{"formula": "Ba₂ZnO₃", "sg": "P-3m1, no. 164", "xc": "SevenNet-l3i5 (machine-learned potential)", "volume [Å³ per atom]": 17.6, "measured": "Ba2ZnO3 (C2/c): volume = 17.36 Å³/atom (diffraction)"}
{"formula": "InGa6As5Bi2", "sg": "Imm2", "case": "+0.75% biaxial strain in the (001) plane", "xc": "DFT-PBEsol", "density of states within about 0.4 eV of the Fermi level [states/eV per atom]": 0.099, "energy relative to the unstrained cell [meV/atom]": 0.631, "mean in-plane stress, positive in tension [GPa]": 0.573}
{"formula": "Mg2Zn3S2Te3", "sg": "R3m", "case": "-3% uniaxial strain along [1-100]", "xc": "PET-MAD-S 1.6 (machine-learned potential)", "volume [Å³ per atom]": 26.1}
{"formula": "VFe₄AlSi₂", "sg": "R3m, no. 160", "case": "-2.4% [0001] uniaxial strain", "xc": "CHGNet 0.3.0 (machine-learned potential)", "energy relative to the unstrained cell [meV/atom]": 4.167, "uniaxial stress, positive in tension [GPa]": -5.235}
{"formula": "Mo₂IrGe₂", "sg": "P4/mbm, no. 127", "case": "lattice parameters set to Ti₂IrGe₂ values", "xc": "DFT-PBEsol", "density of states within about 0.2 eV of the Fermi level [states/eV per atom]": 0.963}
{"formula": "Mg₄AuCu₂Ga", "sg": "R-3m, no. 166", "xc": "SOGGA", "volume [Å³ per atom]": 16.3}
{"formula": "MoCu₃RuNi₃", "sg": "Amm2, no. 38", "xc": "DFT-HSE06", "theoretical band gap [eV]": 0.00}
{"formula": "ordered Cd₀.₇₅Hg₀.₂₅Te", "sg": "Pmm2, no. 25", "xc": "DFT-PBEsol", "formation energy [eV per atom]": -0.33}
{"formula": "Hf₄Pt₃Co", "sg": "Pm, no. 6", "xc": "rMS-RPBEl", "volume [Å³ per atom]": 17.7}
{"formula": "ordered ScTe₀.₅S₀.₅", "sg": "R3m, no. 160", "xc": "DFT-PBEsol", "formation energy [eV per atom]": -1.63}
{"formula": "Gd₄SnPTe₂", "sg": "P2/m, no. 10", "xc": "SevenNet-0 (machine-learned potential)", "formation energy [eV per atom]": -1.37}
{"formula": "Nb₂RuCo₃", "sg": "R-3m, no. 166", "xc": "SCAN", "density of states within about 0.2 eV of the Fermi level [states/eV per atom]": 1.419}
{"formula": "CaInBr₃", "sg": "R3m, no. 160", "case": "lattice parameters set to CaInCl₃ values", "xc": "G0W0+BSE", "refractive index at 589 nm with excitons": 2.113}
{"formula": "Zr₂PtS₂Se₄", "sg": "P3m1, no. 156", "xc": "rVV10", "shear modulus (Hill average) [GPa]": 23.90, "Young's modulus (Hill average) [GPa]": 59.63, "elastic constant C11 [GPa]": 123.2, "elastic constant C12 [GPa]": 31.48, "elastic constant C13 [GPa]": 15.62, "elastic constant C33 [GPa]": 39.80}
{"formula": "Zn₄InAlO₇", "sg": "P6₃/mmc, no. 194", "xc": "MACE-MPA-0 (machine-learned potential)", "lowest optical phonon at the zone centre (negative if imaginary) [cm⁻¹]": 26.21}
{"formula": "ScPtAg₂", "sg": "P4/mmm, no. 123", "xc": "DFT-PBEsol", "density of states within about 0.2 eV of the Fermi level [states/eV per atom]": 0.656, "mean Fermi velocity [10⁵ m/s]": 4.445, "shear modulus (Hill average) [GPa]": 28.10, "Young's modulus (Hill average) [GPa]": 78.83, "elastic constant C11 [GPa]": 174.8, "elastic constant C12 [GPa]": 139.4}